First-principles data

[PBE+D3(BJ)] Mo3ReS8 (Imm2, No. 44), uniaxial strain ε = +2.4% along [100]: strain-induced change in total energy = 4.610 meV per atom, longitudinal stress in uniaxial tension (+) or compression (−) = 3.446 GPa
[GFN1-xTB (tight binding)] WMo3S7Se (P3m1, No. 156) (remark: doubtful: it relaxed to a cell whose proportions differ from the given one's by over 8%): calculated E_gap = 0.1 eV
[HSE06@PBE] SbSI (P21/m), -1% uniaxial strain along [100]: calculated E_gap = 2.0 eV [measured: unstrained SbSI (paraelectric orthorhombic Pnma): band gap = 1.89 eV (single crystal, 300 K, optical absorption spectroscopy)]
[GLLB-SC] InAl2GaSe6, freestanding sheet: me* = 0.41 m_e
[HSE06@PBE] ordered Ge0.5Sn0.5O (Cmc2_1, No. 36), with the lattice vectors of CdSnO2: calculated E_gap = 2.1 eV
[PET-OMAD-S (machine-learned potential)] PtH4 (I4_1md, No. 109), +2% isotropic strain within the (001) plane: cell volume per atom = 8 Å3/atom
[DFT (r2SCAN)] Fe3Co2Ni (P4/mmm, No. 123): density of electronic states g(E) within roughly 0.2 eV on either side of the Fermi level = 0.827 states/eV per atom, electron spin polarization in an energy window around EF = -66.43 %, maximum local spin moment = 3.054 μB
[PBE+D3(BJ)] SnSeTe (P63mc), on the lattice of MoSeTe: calculated E_gap = 0.0 eV
[WC] Mg3ZnSe4 (P3m1): calculated min. direct gap = 2.001 eV
[DFT (PBEsol)] ordered Si0.5Ge0.5 (Cm, No. 8), +2.25% [001]/[010] shear strain: strain-induced change in total energy = 1.446 meV per atom, shearing stress (τ) = 0.953 GPa
[revPBE] ordered In0.75Al0.25P (R3m, No. 160), +1% isotropic strain within the (0001) plane: calculated E_gap = 1.1 eV [measured: In0.75Al0.25P (alloy, P63mc): band gap = 2.05 eV (nanostructure, 300 K, cathodoluminescence)]
[DFT-LDA] RbLaO2 (R-3m): static dielectric constant κ = 18